Computed values

Crystal & Space group & System & Method & Remark & Result & experiment \\
\hline
Ga3O6Sc & Cm & +3% (001) biaxial strain, out-of-plane dimension fixed & PET-OMat-S+D3(BJ) (machine-learned potential) & - & strain energy 21.75 meV per atom; average in-plane stress (tensile positive) 9.632 GPa & - \\
CoGePdSi & Pm & - & PET-OMat-S (machine-learned potential) & - & ΔH_f -0.42 eV/atom & - \\
CdCoF4 & Cmmm & no spin & DFT-PBEsol & doubtful & theoretical band gap E_g 0.00 eV & - \\
ordered Mg0.75Cd0.125Zn0.125O & P2/m & biaxial ε_∥ = +1.5%, (010) plane & DFT (r2SCAN) & - & d_max from Cd to its first coordination shell 2.293 angstrom; lattice strain perpendicular to the (010) planes -0.775 % & - \\
TiZr2TaSe8 & C2/m & +1.5% biaxial strain in the (100) plane & DFT-PBEsol & doubtful: the average over energy may be far from the value at the Fermi level itself, and can even change the other way & density of states within about 0.4 eV of the Fermi energy 0.362 states/eV per atom & - \\
ordered Sn0.25Ge0.5Si0.25O2 & Pmmm & biaxial ε_∥ = +0.75%, (001) plane & DFT-PBE & doubtful & static relative permittivity 18.6 & - \\
In3O6V & R3 & - & r²SCAN+rVV10 & doubtful: it includes the strain energy of another functional's geometry & ΔH_f -2.08 eV/atom & - \\
GaO7ScSi2 & C2 & - & DFT-PBE & - & hole effective mass (harmonic mean over directions) 2.182 mₑ & - \\
indium monosulfide & C2/m & external pressure of 1.5 GPa & PBE+D3(BJ) & - & V/N 21.6 Å³ per atom & InS (Pnnm) at ambient pressure: volume = 23.29 Å³/atom (diffraction) \\
ordered CdHf0.5Zr0.5O3 & Fm-3m & - & SevenNet-l3i5 (machine-learned potential) & - & ΔH_f -2.17 eV/atom & - \\
Al3Co3Ti2 & P-4m2 & - & DFT-PBE & - & lattice parameter a 3.694 angstrom; c 7.815 angstrom; ρ_calc 5.505 g/cm^3; mean nearest-neighbor separation 2.614 angstrom; minimum first-shell coordination distance d_min of Ti 2.612 angstrom; d_max from Ti to its first coordination shell 2.747 angstrom & - \\
ordered Cd0.5Hg0.5Se0.5Te0.5 & R3m & - & DFT-PBE & without LO-TO splitting & highest Γ-point phonon frequency 148 1/cm & - \\
PtSi2Ti & Pmmm & - & DFT-PBEsol & - & ρ_calc 8.903 g/cm^3; mean nearest-neighbor separation 2.584 angstrom; lattice parameter a 3.489 angstrom; unit-cell parameter b 3.813 angstrom; c 4.194 angstrom; average distance from the Pt site to its 12 nearest neighbors 2.715 angstrom & - \\
AlCdInSe4 & - & 2D slab & TPSS & - & electron effective mass m* 0.16 mₑ & - \\
TaVO5 & Pm & at 6 GPa & hybrid DFT (HSE06) & - & theoretical band gap E_g 1.97 eV & - \\
ordered W0.25Mo0.75 & C2/m & Immm ordering & EAM (force field) & - & V/N 15.8 Å³ per atom & - \\
Al4C5HfZr & R3m & -3% (0001) biaxial strain, out-of-plane dimension fixed & DFT-PBE & - & theoretical band gap E_g 0.00 eV & - \\
AlGa4InP6 & Cm & - & DFT-PBEsol & - & minimum first-shell coordination distance d_min of Ga 2.327 angstrom; d_max from Ga to its first coordination shell 2.379 angstrom & - \\
VTaC2 & I41/amd & -1% uniaxial strain along [100] & PET-OMat-S (machine-learned potential) & - & strain energy 1.774 meV per atom; uniaxial normal stress (compression negative) -5.648 GPa & - \\
CCdSeZr & P3m1 & - & HSE06@PBE & - & theoretical direct band gap 1.694 eV & - \\
CoCr4FeO8 & Imm2 & - & PBE+U & - & maximum site-projected spin moment 3.710 μ_B & - \\
Li2Cr3NbO8 & R-3m & - & MACE-MPA-0 (machine-learned potential) & not the ground state & VRH shear modulus G 44.25 GPa; Hill-averaged Young's modulus 116.3 GPa; elastic stiffness c11 167.8 GPa; elastic stiffness c12 75.75 GPa; elastic stiffness c13 63.37 GPa; elastic stiffness c33 195.6 GPa & - \\
ordered NiGe0.125Si0.875 & Pm & - & SevenNet-l3i5 (machine-learned potential) & - & ΔH_f -0.49 eV/atom & - \\
ordered Sn0.5Ge0.5S & Cmc21 & - & DFT (LDA) & - & electron effective mass m* 0.31 mₑ & - \\
HfO5W & Pmn21 & - & SevenNet-0+D3(BJ) (machine-learned potential) & without LO-TO splitting & highest Γ-point phonon frequency 945 1/cm & - \\
GaInO6Zn3 & R3m & - & DFT-PBEsol & - & electron effective mass m* 0.18 mₑ & GaInO6Zn3 (R-3m): electron mass = 0.2 m_e (Seebeck coefficient against carrier density) \\
As2Pd2Sr & I4/mmm & biaxial ε_∥ = +1%, (001) plane & DFT (r2SCAN) & doubtful: the k-mesh, or the interpolation on it, may be too coarse & density of states within about 0.2 eV of the Fermi energy 0.384 states/eV per atom & - \\
AsCoPdSb & Pmm2 & - & SevenNet-l3i5 (machine-learned potential) & - & ΔH_f -0.29 eV/atom & - \\
O6Pb2SnTi & P4/mmm & - & DFT-PBE & - & ΔH_f -1.79 eV/atom & - \\
rock-salt lithium chloride & - & uniaxial strain ∥ [111]: -1% & DFT-PBE & - & V/N 17.1 Å³ per atom & unstrained LiCl (Fm-3m): volume = 17.00 Å³/atom (diffraction) \\
Al2NP & P-4m2 & - & PET-OMAD-S (machine-learned potential) & - & bulk modulus K 123 GPa & - \\
AuCuPtSn & F-43m & - & rSCAN & - & density of states within about 0.2 eV of the Fermi energy 0.347 states/eV per atom; mean Fermi velocity ⟨v_F⟩ 10.03 10⁵ m/s & - \\